{"compound": "Ni7CoTi4", "space_group": "P2/m", "method": "PBEsol+SOC", "DOS near EF (about ±0.4 eV) [states/eV per atom]": 1.341}
{"compound": "CuNi", "space_group": "Pmma", "method": "DFT-PBEsol", "V/N [Å^3/atom]": 10.8}
{"compound": "Mg2GeSn", "space_group": "I4/mmm", "method": "WC", "DOS near EF (about ±0.2 eV) [states/eV per atom]": 0.400, "mean Fermi speed [10⁵ m/s]": 11.31}
{"compound": "CdRbCl3", "space_group": "P6_3/mmc", "method": "optB86b-vdW", "calculated E_gap [eV]": 3.51}
{"compound": "Zn4FeMn", "space_group": "P4/mmm", "system": "under uniaxial strain of +1.6% in the [100] direction", "method": "DFT-PBEsol", "magnetization M [μ_B/atom]": 0.80}
{"compound": "Ba2WO5", "space_group": "Pnma", "method": "r2SCAN+D3(BJ)-ATM+SOC", "calculated E_gap [eV]": 3.23, "measured": "band gap 3.9 eV (powder, UV-vis diffuse reflectance)"}
{"compound": "Al5As2Sb3", "space_group": "R3m", "system": "cell parameters taken from Ga5As2Sb3", "method": "DFT-PBEsol", "remark": "without LO-TO splitting", "highest Γ-point phonon frequency [cm⁻¹]": 369}
{"compound": "BiPbO2F", "space_group": "P2_1/m", "system": "under uniaxial strain of +1.5% in the [001] direction", "method": "DFT-PBEsol", "static k value": 24.5}
{"compound": "MnGe4", "space_group": "Im-3m", "method": "PET-OMat-S (machine-learned potential)", "K0 [GPa]": 46}
{"compound": "kesterite-type SnZnCu2S4", "system": "under uniaxial strain of +2% in the [001] direction", "method": "DFT-HSE06", "average strain perpendicular to the loading direction [%]": -0.756}
{"compound": "Ca2BaSe2S", "space_group": "Imm2", "method": "evGW@r2SCAN", "calculated E_gap [eV]": 4.11}
{"compound": "Al4NPAs2", "space_group": "P-42m", "method": "DFT-r2SCAN", "calculated minimum direct band gap [eV]": 0.381}
{"compound": "Fe4SbAs", "space_group": "Imma", "method": "vdW-DF2", "DOS near EF (about ±0.4 eV) [states/eV per atom]": 0.827, "spin polarization near the Fermi level [%]": -26.80, "largest local spin magnetic moment μ_spin [Bohr magnetons]": 2.650}
{"compound": "Hf2BiNaO6", "space_group": "Imm2", "system": "under uniaxial strain of +2% in the [001] direction", "method": "DFT-r2SCAN", "E_strain [meV atom⁻¹]": 2.741, "σ (uniaxial, tension positive) [GPa]": 3.308}
{"compound": "AuRb2Cl", "space_group": "R3m", "method": "DFT-HSE06", "ΔEf [eV/atom]": -1.09}
{"compound": "CdLiNaI4", "space_group": "P2/m", "method": "DFT-PBEsol", "electron effective mass [m_0]": 0.46}